| Compound | Space group | Case | experiment | Theory | Result |
|---|---|---|---|---|---|
| Pt₂Te₂ClF₃ | No. 1 | - | - | r2SCAN+rVV10 | electron effective mass m* 0.70 mₑ |
| AlBAsSb | No. 25 | +0.5% biaxial strain in the (001) plane | - | DFT-r2SCAN | lattice parameter a 3.829 angstrom; lattice parameter b 3.878 angstrom; lattice constant c 5.649 angstrom; crystal density 4.641 g/cm3; mean NN distance 2.305 angstrom; minimum first-shell distance around As 2.232 angstrom |
| In₄B₂N₄AsP | No. 8 | - | - | PET-OMat-S (machine-learned potential) | atomic volume 15 Å^3/atom |
| K2HgSnSe4 | I-42m | -1.5% biaxial strain in the (001) plane | unstrained K2HgSnSe4 (tetragonal): density = 5.237 g/cm³ (X-ray density); unstrained K2HgSnSe4 (I-42m): a = 8.068, c = 6.95 Å (diffraction) | DFT-HSE06 | lattice parameter a 8.069 angstrom; lattice constant c 7.084 angstrom; crystal density 5.137 g/cm3; mean NN distance 2.783 angstrom; minimum first-shell distance around Hg 2.723 angstrom; maximum distance from Hg to its first-shell neighbors 2.723 angstrom |